Simulation summary

Crystal & Space group & Theory & Remark & Result & experimental value \\
\hline
quartz-type boron phosphate & P3$_{1}$21, trigonal & a fit to the RPA's screening (on r2SCAN's bands) & - & screening parameter μ 1.49 Å⁻¹ & - \\
NaDyO$_{2}$ & C2/c, monoclinic & HSE & 4f levels left out & calculated lowest direct bandgap 5.92 eV & - \\
BaI2 & P-3m1 & r2SCAN+rVV10 & - & formation enthalpy -1.99 eV atom⁻¹ & BaI2 (Pnma): formation enthalpy -605 kJ/mol (298 K) \\
CaCu5-type LaCo5 & P6/mmm & r²SCAN & - & atomic volume 14.8 Å^3/atom & volume 14.96 Å³/atom (diffraction) \\